Within PBEsol, scheelite CeGeO4 is found to have a V/N of 11.9 Å³ per atom.
Within rev-vdW-DF2, GeF2 in Pnma, no. 62 (+3% axial strain in the [010] direction) is found to have a V/N of 16.2 Å³ per atom. As measured, unstrained GeF2 (P212121) has a volume of 16.73 Å³/atom (diffraction).
Within revTPSS, Ga2Y in P6/mmm, no. 191 is found to have a V/N of 20.3 Å³ per atom. In experiments on Ga2Y (P6/mmm), the volume is 21.05 Å³/atom (diffraction).
Within r2SCAN+rVV10, PbSb2Te4 in R-3m (+3% biaxial strain in the (0001) plane) is found to have a V/N of 34.1 Å³ per atom.
MgZn3O4 in I-42m (-3% biaxial strain in the (100) plane) was studied in r2SCAN, where its V/N equals 11.6 Å³ per atom.
NiMo in P4/mmm, no. 123 (-0.8% (001) biaxial strain) was studied in PBEsol, where its V/N equals 12.7 Å³ per atom.
cubic ZrBaO3 in Pm-3m, no. 221 (+1.6% axial strain in the [111] direction) was studied in PET-OMAD-S (machine-learned potential), where its V/N equals 14.7 Å³ per atom. When unstrained ZrBaO3 (Pm-3m) is measured, the volume is 14.73 Å³/atom (diffraction).
InAl7N4P4 in Cm, no. 8 (+2% (010) biaxial strain) was studied in PET-MAD-S 1.6 (machine-learned potential), where its V/N equals 15.7 Å³ per atom.
Within r2SCAN+rVV10, LaLi4Rb in P6/mmm, no. 191 (-2% axial strain in the [0001] direction) is found to have a V/N of 36.3 Å³ per atom.
Within PBE, Fe in Fm-3m, no. 225 (remark: doubtful) is found to have a V/N of 10.3 Å³ per atom. As measured, Fe (Im-3m) has a volume of 11.77 Å³/atom (300 K, diffraction).
Within PBE, V2TaHfSi4 in Pmmm, no. 47 is found to have a V/N of 14.9 Å³ per atom.
Within PBE, Bi3Sn2Ag3Au7 in P3m1, no. 156 is found to have a V/N of 23.8 Å³ per atom.
Sn2NiCu4Ag in R3m, no. 160 (at 2 GPa) was studied in WC, where its V/N equals 14.2 Å³ per atom.
Within PET-OMat-S (machine-learned potential), Mo2F5 in C2/c, no. 15 (remark: not the ground state; doubtful: it relaxed to a cell whose proportions differ from the given one's by over 8%) is found to have a V/N of 16.9 Å³ per atom.
Within PBE, BaGeO2S in P4/mmm (at 10 GPa) is found to have a V/N of 14.9 Å³ per atom.
α-SnSe in Pnma, no. 62 was studied in rVV10, where its V/N equals 28.8 Å³ per atom. Measurements on SnSe (Fm-3m) find a volume of 27.27 Å³/atom (diffraction).
Zr2Hf3C4N in Cm, no. 8 was studied in PBEsol, where its V/N equals 12.3 Å³ per atom.
Al2BiLaO6 in R32, no. 155 (+0.75% (0001) biaxial strain) was studied in PBE, where its V/N equals 11.2 Å³ per atom.
SC16 GaAs (at 4 GPa) was studied in PBEsol, where its V/N equals 19.7 Å³ per atom. Experiment gives GaAs (F-43m) at ambient pressure a volume of 22.59 Å³/atom (diffraction).
rock-salt NbC in Fm-3m was studied in PBE, where its V/N equals 11.3 Å³ per atom. As measured, NbC (Fm-3m) has a volume of 11.16 Å³/atom (diffraction).
Pb2BaAs2O8 in P1, no. 1 (-1% (010) biaxial strain) was studied in PBEsol, where its V/N equals 15.1 Å³ per atom.
Within PBEsol, Mg2AsI in R3m (-3% uniaxial strain along [11-20]) is found to have a V/N of 30.9 Å³ per atom.
PtCo2Fe in C2/m, no. 12 was studied in PBEsol, where its V/N equals 12.2 Å³ per atom.
Within rigid-ion Morse (force field), ordered Sn0.5Ge0.5O2 in I41/a, no. 88 is found to have a V/N of 10.9 Å³ per atom.
AuPSn2O6 in Pmm2, no. 25 was studied in PBE (remark: doubtful), where its V/N equals 14.0 Å³ per atom.
Within PET-OMat-S (machine-learned potential), CoMgF4 in Cmmm, no. 65 is found to have a V/N of 11.7 Å³ per atom.
Within AM05, orthorhombic TiBaO3 (+1% axial strain in the [010] direction) is found to have a V/N of 13.0 Å³ per atom. Experimentally, unstrained TiBaO3 (Amm2) has a volume of 12.85 Å³/atom (diffraction).
Within PBEsol, monoclinic In2Ge2O7 is found to have a V/N of 13.0 Å³ per atom. Experimentally, In2Ge2O7 (C2/m) has a volume of 12.73 Å³/atom (300 K, diffraction).
Within PBEsol, Pb2CGe in P3m1, no. 156 is found to have a V/N of 24.4 Å³ per atom.
ordered InSb0.8As0.2 in R3m, no. 160 (-3% axial strain in the [0001] direction) was studied in PBEsol, where its V/N equals 32.9 Å³ per atom.
YAlO3 in P3m1, no. 156 was studied in LDA, where its V/N equals 11.4 Å³ per atom. Experiment gives YAlO3 (P63/mmc) a volume of 12.34 Å³/atom (diffraction).
Within PET-OMAD-S (machine-learned potential), ZrCu in Cm, no. 8 is found to have a V/N of 16.9 Å³ per atom.